Calculated properties

r²SCAN+SOC gives La6Tl4AlGa [C2/m] a density of states within about 0.4 eV of the Fermi level of 0.717 states/eV per atom.
r²SCAN gives Ge2Si3C3 [P3m1] (+4.5% shear strain between [11-20] and [1-100]) (remark: without LO-TO splitting) a highest zone-center phonon of 812 cm⁻¹.
HSE gives tetragonal AgPtZr [I4mm, No. 107] a formation energy of -0.75 eV per atom.
r²SCAN+D3(BJ)-ATM gives hexagonal SrBa₂Cl₆ [P6̄2m, No. 189] a volume of 27.5 Å³ per atom.
PET-OMat-S (machine-learned potential) gives tetragonal AlCuCa [I4/mmm, No. 139] a shear modulus (Hill average) of 27.04 GPa, a Young's modulus (Hill average) of 68.08 GPa, an energy relative to the P-62m structure of 24.95 meV/atom, a Poisson's ratio (Hill average) of 0.259, a longitudinal speed of sound in a polycrystal of 4.997 km/s and a transverse speed of sound in a polycrystal of 2.850 km/s.
vdW-DF3-opt1 predicts that orthorhombic SnZn₂Sc₂ [Cmmm, No. 65] has a volume of 18.5 Å³ per atom.
HSE predicts that CaPbSe2 [R-3m] has a computed smallest direct gap of 2.024 eV and a hole mass (harmonic mean over directions) of 0.299 m_e.
HSE predicts that SrO2 [Cmcm] has a computed band gap of 4.41 eV.
BEEF-vdW predicts that triclinic In₃ZnPTe₂Se₂ [P1, No. 1] has a volume of 31.2 Å³ per atom.
r²SCAN gives orthorhombic InAlRaTe₄ [I222, No. 23] a volume of 38.9 Å³ per atom.
HSE gives Hf2SiC [P63/mmc] a computed band gap of 0.00 eV.
r²SCAN+D3(BJ)-ATM gives orthorhombic ScAg₂F₅ [Immm, No. 71] (under 6 GPa pressure) a lowest optical phonon at the zone centre (negative if imaginary) of 75.85 cm⁻¹, a mean electronic relative permittivity of 2.975 and a long-wavelength refractive index (mean over directions) of 1.725.
WC predicts that tetragonal Zn₃MgO₄ [I4/mmm, No. 139] has a computed smallest direct gap of 2.585 eV. As measured, Mg0.25Zn0.75O (alloy, wurtzite, P63mc) has a band gap of 3.8 eV (film, 300 K, optical absorption).
LDA predicts that orthorhombic CdPb₂SSe₂ [Imm2, No. 44] has a volume of 24.5 Å³ per atom.
DD-PBE0 gives trigonal AlGaSc₂N₄ [P3m1, No. 156] a computed band gap of 4.14 eV.
GGA-PBEsol gives rhombohedral ScBiF₆ [R3̄, No. 148] (remark: doubtful) a hole mass (harmonic mean over directions) of 0.861 m_e.
PET-MAD-S 1.6 (machine-learned potential) predicts that cubic GaAl₃Te₄ [Pm3̄m, No. 221] has a formation energy of -0.29 eV per atom.
r²SCAN gives rhombohedral Sn₄SiGe₅ [R3m, No. 160] (under 2 GPa pressure) a lowest optical phonon at the zone centre (negative if imaginary) of 30.13 cm⁻¹.
r²SCAN predicts that β-Ga2O3 [C2/m] (-0.8% uniaxial strain along [100]) has a longest distance from Ga to its first shell of neighbours of 2.079 Å and a mean transverse strain of 0.234 %.
r²SCAN gives tetragonal AuLa₂LiO₂Te₂ [P4̄m2, No. 115] (+1.5% (001) biaxial strain) a strain normal to the (001) plane of -1.732 %.
r²SCAN predicts that orthorhombic Mg₄SrBa [Imm2, No. 44] has a formation energy of -0.04 eV per atom.
HSE gives TiRh2NiB [P4/mmm] (remark: without LO-TO splitting) a highest zone-center phonon of 620 cm⁻¹.
r²SCAN gives triclinic PbSn₃Ge₄Si₄ [P1, No. 1] a mean distance from Pb to its 4 nearest neighbours of 2.725 Å.
GGA-PBEsol gives rhombohedral MoCoF₆ [R3̄, No. 148] (remark: not the ground state) an elastic constant C44 of 31.62 GPa, a largest spin moment on one atom of 2.442 μB, a Poisson's ratio (Hill average) of 0.210, a longitudinal speed of sound in a polycrystal of 3.595 km/s, a transverse speed of sound in a polycrystal of 2.178 km/s and an elastic Debye temperature of 298.8 K.